Simulation summary

Q: What does DFT (LDA) give for V2O (P-3m1) (remark: without LO-TO splitting)?
A: The highest optical phonon frequency at Γ is 529 cm^-1.

Q: What does rVV10 give for white P (P-1) (at 1.5 GPa) (remark: without LO-TO splitting)?
A: The highest optical phonon frequency at Γ is 584 cm^-1.
Measurements on P (orthorhombic A17 black phosphorus, Cmce) at ambient pressure find a highest zone-centre phonon of 467 cm⁻¹ (Raman).

Task: estimate the DFT-PBEsol result for Y<sub>2</sub>LuAlO<sub>6</sub> (R-3) ((10-10)-plane biaxial strain: +2%, cell clamped out of plane) (remark: without LO-TO splitting).
Answer: highest optical phonon frequency at Γ 641 cm^-1

Task: estimate the PET-MAD-S 1.6 (machine-learned potential) result for ordered Zn<sub>0.5</sub>Cd<sub>0.5</sub>Se<sub>0.25</sub>Te<sub>0.75</sub> (Amm2) (remark: without LO-TO splitting).
Answer: highest optical phonon frequency at Γ 185 cm^-1

Q: What does MACE-MPA-0 (machine-learned potential) give for Sc<sub>2</sub>AlO (P6<sub>3</sub>/mmc) (remark: without LO-TO splitting)?
A: The highest optical phonon frequency at Γ is 353 cm^-1.

Q: What does DFT (r2SCAN) give for Ca<sub>2</sub>TeF<sub>2</sub> (I4/mmm) (remark: without LO-TO splitting)?
A: The highest optical phonon frequency at Γ is 328 cm^-1.

Q: What does hybrid DFT (HSE06) give for CaMg (Pm-3m) (remark: without LO-TO splitting)?
A: The highest optical phonon frequency at Γ is 201 cm^-1.

Task: estimate the DFT (r2SCAN) result for ordered In<sub>0.5</sub>GaAl<sub>0.5</sub>NAs (Pm) (at the lattice parameters of InGa<sub>2</sub>AlN<sub>2</sub>P<sub>2</sub>) (remark: without LO-TO splitting).
Answer: highest optical phonon frequency at Γ 569 cm^-1